Calculated properties

Within HSE06, MnPdSeS3 (Cm) (+1.6% uniaxial strain along [010]) is found to have a largest local magnetic moment (spin contribution) of 3.579 μ_B. ordered HgBe<sub>2</sub>S<sub>1.5</sub>Se<sub>1.5</sub> (P3m1) was studied in MACE-MPA-0+D3(BJ) (machine-learned potential), where its cell volume per atom equals 19.0 A^3/atom. Within vdW-DF-cx, LaFI<sub>2</sub> (R3m) is found to have a calculated smallest direct gap of 2.616 eV. Within PET-OMat-S (machine-learned potential), VTiTaGe<sub>3</sub> (Imm2) is found to have a lowest q = 0 optical phonon frequency ν<sub>opt</sub> (minus sign if imaginary) of -59.19 cm-1. Mn2IrAl2B2 (Cmmm) was studied in PBEsol, where its formation enthalpy equals -0.61 eV atom⁻¹. Heusler YPd<sub>2</sub>Sb was studied in PBEsol, where its DOS near E<sub>F</sub> (about ±0.2 eV) equals 0.304 states/eV per atom, its mean carrier speed at the Fermi energy equals 5.665 10⁵ m/s, its stiffness matrix element C11 equals 113.4 GPa, its stiffness matrix element C12 equals 125.6 GPa and its stiffness matrix element C44 equals 42.28 GPa. Within r2SCAN, RhPt<sub>3</sub> (Pm-3m) (ε<sub>biax</sub> = +1.2% in the (001) plane) is found to have a mass density of 19.01 g/cm^3, an average nearest-neighbor distance of 2.758 Å, a shortest Pt–neighbor distance in the first coordination shell of 2.758 Å, a distance from Pt to its farthest first-shell neighbor of 2.795 Å and a strain component in the direction normal to (001) of -1.515 %. Within MN15-L, Cs<sub>2</sub>NaCrI<sub>6</sub> (P-3m1) is found to have a magnetic moment of 0.30 Bohr magnetons per atom. SrGaSiH (P3m1) (-1.2% biaxial strain in the (10-10) plane) was studied in rev-vdW-DF2 (remark: doubtful), where its reciprocal of the direction-averaged inverse hole effective mass equals 0.546 mₑ. HfTiGe (P-62m) (uniaxially strained by +1% along [11-20]) was studied in PET-MAD-S 1.6 (machine-learned potential), where its cell volume per atom equals 17.8 A^3/atom. Within r2SCAN, Ba<sub>4</sub>Bi<sub>2</sub>S (I4/mmm) (under an applied pressure of 4.5 GPa) is found to have a reciprocal of the direction-averaged inverse hole effective mass of 0.534 mₑ. Within PBEsol, Mn<sub>13</sub>Co<sub>2</sub> (C2/m) (remark: doubtful) is found to have a DOS near E<sub>F</sub> (about ±0.4 eV) of 1.304 states/eV per atom, a spin polarization near E<sub>F</sub> of 12.00 % and a largest local magnetic moment (spin contribution) of 1.405 μ_B. NiTiO3 (R32) was studied in r2SCAN (remark: not the ground state), where its largest local magnetic moment (spin contribution) equals 1.630 μ_B. In experiments on NiTiO3 (R-3), the ordered moment is 2.25 μB (powder, for Ni, neutron diffraction). Within MS-B86bl, K<sub>2</sub>CaCl<sub>4</sub> (I4/mmm) is found to have a reciprocal of the direction-averaged inverse hole effective mass of 2.951 mₑ. CaLaAuCu (F-43m) was studied in PBEsol, where its compression modulus equals 63 GPa. Within vdW-DF2, Mn<sub>2</sub>Ga<sub>2</sub>Si (P-3m1) (ISPIN = 1) is found to have a calculated bandgap of 0.00 eV. PbGeSeO<sub>6</sub> (P312) was studied in HSE06, where its length of lattice vector a equals 4.911 Å, its cell length c equals 5.517 Å, its mass density equals 6.553 g/cm^3, its average nearest-neighbor distance equals 1.892 Å, its shortest Pb–neighbor distance in the first coordination shell equals 2.555 Å and its distance from Pb to its farthest first-shell neighbor equals 2.555 Å. MgSnS3 (C2/c) was studied in r2SCAN, where its formation enthalpy equals -0.90 eV atom⁻¹. Within HSE06, NiInSn (F-43m) is found to have a formation enthalpy of -0.25 eV atom⁻¹. Pb<sub>3</sub>Mg<sub>2</sub>S<sub>5</sub> (I4/mmm) was studied in r2SCAN, where its formation enthalpy equals -0.99 eV atom⁻¹. Ti4CoGa3 (P4/mmm) was studied in r2SCAN, where its calculated bandgap equals 0.00 eV. Within HSE06, Sr<sub>2</sub>SnO<sub>4</sub> (P4<sub>2</sub>/ncm) (uniaxially strained by -0.5% along [001]) is found to have a cell volume per atom of 14.9 A^3/atom. Within HSE06+D3, C<sub>5</sub>FeO<sub>5</sub> (C2/c) (ε<sub>biax</sub> = +1% in the (001) plane) is found to have a length of lattice vector a of 11.85 Å, a lattice parameter b of 6.812 Å, a cell length c of 9.223 Å, a mass density of 1.841 g/cm^3, an average nearest-neighbor distance of 1.203 Å and a shortest Fe–neighbor distance in the first coordination shell of 1.783 Å. In experiments on C5FeO5 (C2/c), a = 11.71, b = 6.8, c = 9.28 Å (X-ray diffraction, on the paper's own axes). GdCu2 (Imma) (+1.5% biaxial strain in the (001) plane) was studied in r2SCAN, where its DOS near E<sub>F</sub> (about ±0.2 eV) equals 0.654 states/eV per atom, its spin polarization near E<sub>F</sub> equals 11.22 %, its largest local magnetic moment (spin contribution) equals 7.192 μ_B, its ΔE vs. the undeformed cell equals 2.495 meV per atom and its mean in-plane stress σ<sub>∥</sub> (positive = tensile) equals 1.421 GPa.